Crystal & Space group & Case & Method & Remark & Result & expt. \\
\hline
KLaHf2O6 & Fm-3m & - & DFT-PBE & - & formation energy -3.13 eV/atom & - \\
Sr2MoCrO6 & P4/mmm, No. 123 & - & DFT (LDA) & not the ground state & density 6.106 g/cm³; mean distance to the nearest neighbour 2.052 Å; lattice constant a 3.865 Å; lattice constant c 7.631 Å; mean distance from the Cr site to its 6 nearest neighbours 1.918 Å & - \\
NbSi7C8 & P3m1, No. 156 & - & DFT-PBE & - & density 3.652 g/cm³; mean distance to the nearest neighbour 1.911 Å; lattice constant a 3.119 Å; lattice constant c 20.81 Å; mean distance from the Nb site to its 4 nearest neighbours 2.077 Å & - \\
HfZrO3Te & - & nanosheet, -1% uniaxial strain along the shortest lattice vector & HSE06@PBE & doubtful & electron affinity 3.66 eV & - \\
In2GaAlN4 & Cm & +2.25% uniaxial strain along [100] & PET-OMAD-S (machine-learned potential) & - & energy relative to the unstrained cell 3.976 meV/atom; uniaxial stress, positive in tension 4.350 GPa & - \\
cubic perovskite KTaO3 & - & -2.4% (001) biaxial strain & SCAN & - & mean electron effective mass 0.41 m_e & unstrained KTaO3 (perovskite, Pm-3m): electron mass 0.8 m_e (density-of-states, Seebeck coefficient) \\
HgZnSSe & R3m, No. 160 & +1% (0001) biaxial strain & CHGNet 0.3.0 (machine-learned potential) & - & lowest optical phonon at the zone centre (negative if imaginary) 14.90 cm⁻¹ & - \\
PtAg3 & Pm-3m, No. 221 & - & DFT-PBE & - & density 12.61 g/cm³; mean distance to the nearest neighbour 2.890 Å; lattice constant a 4.088 Å; mean distance from the Ag site to its 12 nearest neighbours 2.890 Å & - \\
ZrPtGe & F-43m, No. 216 & - & PET-OMat-S+D3(BJ) (machine-learned potential) & without LO-TO splitting & highest zone-center phonon frequency 212 cm-1 & - \\
ScFe6Ga6 & Immm, No. 71 & - & DFT (LDA) & - & density 7.983 g/cm³; mean distance to the nearest neighbour 2.466 Å; lattice constant a 4.868 Å; lattice constant b 8.145 Å; lattice constant c 8.376 Å; mean distance from the Sc site to its 20 nearest neighbours 3.015 Å & a = 5.009, b = 8.431, c = 8.613 Å (diffraction, on the paper's own axes) \\
CuSbSe2 & P4mm, No. 99 & - & rev-vdW-DF2 & doubtful: it includes the strain energy of another functional's geometry & formation energy -0.04 eV/atom & CuSbSe2 (Pnma): formation enthalpy -98.5 kJ/mol, or -0.255 eV/atom (298 K, EMF) \\
TiSn3S7Se & P3m1, No. 156 & ε_[11-20] = -3%, uniaxial & rev-vdW-DF2 & - & lattice constant c 23.78 Å; density 4.402 g/cm³; mean distance to the nearest neighbour 2.539 Å; shortest distance from Ti to its first shell of neighbours 2.431 Å; longest distance from Ti to its first shell of neighbours 2.551 Å; mean transverse strain 0.740 % & - \\